Computed values

According to HSE06, a MoTa7(100) slab (space group No. 139) (6.9 Å film) (remark: doubtful) has a near-Fermi-level density of states (DOS, window half-width ≈ 0.2 eV) of 0.858 states/eV per atom.
According to rVV10, CdLiPSe4 (space group No. 82) has a calculated Eg^dir of 2.090 eV.
At the HSE06 level, a corundum-type Ti2O3(11-20) slab (10.1 Å film) shows a calculated Eg of 0.76 eV. In the lab, bulk Ti2O3 (corundum, R-3c) shows a band gap of 0.2 eV (298 K).
At the r2SCAN level, a neutral Au vacancy in NiAuIn4 (space group P4/mmm) (24-atom cell) shows a mean outward displacement of first-shell atoms from the defect site of -0.103 angstrom and a maximum atomic displacement in the host lattice of 0.103 angstrom.
At the vdW-DF3-opt1 level, Pb_Bi in BiLa4AsSe2 (space group No. 10) (16.7% Pb) shows a near-Fermi-level density of states (DOS, window half-width ≈ 0.4 eV) of 0.424 states/eV per atom.
According to BEEF-vdW, Zn2Sn4Pb2SeS7 (space group No. 1) has a hole conductivity effective mass (directional harmonic mean) of 0.407 mₑ.
According to r2SCAN+D3(BJ), CrTe2I (space group No. 12) has a calculated largest gap near EF of 0.341 eV and a calculated HOMO-LUMO gap of 0.341 eV.
According to HSE12s, Co_Ni[0] in Ni2CoMgC (space group No. 123) (30-atom cell) has a near-Fermi-level density of states (DOS, window half-width ≈ 0.4 eV) of 0.284 states/eV per atom.
At the rVV10 level, SnSiTe3 (space group P-31m) shows a mean atomic volume of 32.5 Å³/atom.
At the PBEsol0 level, Ga substituting for Ag (site 1 of 2) in Ag3PS4 (space group Pmn21) (1 in 12) shows a calculated largest gap near EF of 3.175 eV and a calculated HOMO-LUMO gap of 3.175 eV. In experiments on undoped Ag3PS4 (Pmn21), the optical gap is 2.43 eV (at room temperature, by diffuse reflectance).
At the HSE06 level, a Sc2SeS(11-20) slab (space group No. 160) (10.9 Å film) shows a near-Fermi-level density of states (DOS, window half-width ≈ 0.2 eV) of 0.434 states/eV per atom.
At the PBEsol level, Hf_Bi in anti-ThCr2Si2-type BiLa2O2 (1 in 5) shows a near-Fermi-level density of states (DOS, window half-width ≈ 0.4 eV) of 0.271 states/eV per atom.
At the PET-OMat-S (machine-learned potential) level, Ru_Nb (5-fold site) in Nb5Ba2O9 (space group No. 123) (1 in 10) shows a substitutional energy of 2.92 eV.
According to PBEsol, a Cu5Ni(10-10) slab (space group No. 164) (6.5 Å film) has a near-Fermi-level density of states (DOS, window half-width ≈ 0.2 eV) of 0.579 states/eV per atom, a spin polarization near the Fermi level of -21.99 % and a max. atomic spin moment ms of 0.312 Bohr magnetons.
According to MACE-MPA-0 (machine-learned potential), Si_i[0] in Ge11SiC4 (space group No. 6) (48-atom cell, from the pure elements) has a defect formation energy of 2.26 eV.
According to HSE12s, an AgZr2Hf(110) slab (space group No. 123) (6.7 Å film) has a calculated Eg of 0.00 eV.
At the r2SCAN level, PtFeZr2Sb2 (space group No. 122) shows an enthalpy of formation of -0.84 eV per atom.
At the optB88-vdW level, Al5IrHf (space group No. 123) shows a near-Fermi-level density of states (DOS, window half-width ≈ 0.4 eV) of 0.333 states/eV per atom.
According to HSEsol, Zn_Ru[0] (next to 6 Ru, 6 Si and 2 Zn) in ZnRu6Si5 (space group No. 12) (24-atom cell) has a near-Fermi-level density of states (DOS, window half-width ≈ 0.4 eV) of 0.188 states/eV per atom.
According to PBEsol, a CoFeCaC2(100) slab (space group No. 119) (8.5 Å film) has a γ_surf of 2.31 J m⁻².
According to LDA, the (11-20) surface of Hf4InC2Sb (space group P-6m2) (6.7 Å film) has a workfunction of 3.59 eV.
At the HSE06 level, the (10-11) surface of Y4Ru2Ag (space group R-3m) (8.2 Å film) shows a workfunction of 2.41 eV.
According to HSE06, a neutral B interstitial in MgYSc2Cu4 (space group R-3m) (32-atom cell) has a near-Fermi-level density of states (DOS, window half-width ≈ 0.4 eV) of 0.487 states/eV per atom.
At the LDA level, an AgSbTe2(110) slab (space group No. 227) (12.0 Å film) (remark: doubtful: it includes the strain energy of another functional's geometry) shows a γ_surf of 0.50 J m⁻².
According to PBEsol, Zr_Pd[0] in AlPdIrZr (space group No. 216) (32-atom cell, from the pure elements) has a defect formation energy of 1.12 eV.
According to r2SCAN+D3(BJ), I_Se (site 2 of 4) in 4Hc-TaSe2 (1 in 24) has a substitutional energy of 0.18 eV.
According to PBEsol, Sb_i[0] in Al4In3AsSb6 (space group No. 160) (42-atom cell, from the pure elements) has a defect formation energy of 2.21 eV.
At the TASK level, YTaN2O (space group Pmc21) (remark: doubtful) shows an average electron effective mass of 1.07 mₑ.
At the MACE-MPA-0 (machine-learned potential) level, Zr2Ni2GaSb (space group I-42d) shows an enthalpy of formation of -0.67 eV per atom.
According to HSE06, a Ga2ZnTi5(100) slab (space group No. 139) (4.0 Å film) has a workfunction of 4.02 eV.
At the optB88-vdW level, Sn_In (site 1 of 7) in In7N2PAs4 (space group No. 44) (14.3% Sn) shows a calculated HOMO-LUMO gap of 0.000 eV.
According to r2SCAN, As_N in pyrite-type GeN2 (1 in 16) has a substitutional energy of 4.48 eV.